At the PET-OMat-S (machine-learned potential) level, NiIrGe2 (No. 11) shows an average volume per atom of 15.0 Å3/atom.
At the SevenNet-0 (machine-learned potential) level, MnFe (P4/mmm) shows an average volume per atom of 10.5 Å3/atom.
According to PBE+D3, LiAg2 (P2/m) has an average volume per atom of 15.7 Å3/atom.
According to PBEsol, ZnAl2Se4 (I-4) has an average volume per atom of 23.5 Å3/atom. Measurements on it find a volume of 23.58 Å³/atom (diffraction).
According to PBE, MgSeO4 (No. 63) has an average volume per atom of 12.8 Å3/atom.
According to PBEsol, Li4NbTi3 (No. 229) has an average volume per atom of 15.1 Å3/atom.
At the PET-OMat-S (machine-learned potential) level, Al3GaAs4 (No. 38) shows an average volume per atom of 23.6 Å3/atom.
According to SevenNet-0 (machine-learned potential), NbBiLi2O6 (No. 146) has an average volume per atom of 11.6 Å3/atom.
At the PET-OMat-S (machine-learned potential) level, AlIn3P2As2 (Pm) shows an average volume per atom of 26.3 Å3/atom.
At the PBEsol level, zinc-blende CdSe shows an average volume per atom of 28.0 Å3/atom. Experimentally, CdSe (P63mc) has a volume of 28.05 Å³/atom (diffraction).
According to PBEsol, Zn4TeS3 (No. 215) has an average volume per atom of 21.7 Å3/atom.
According to LDA, GeSb2Se4 (No. 160) has an average volume per atom of 24.4 Å3/atom.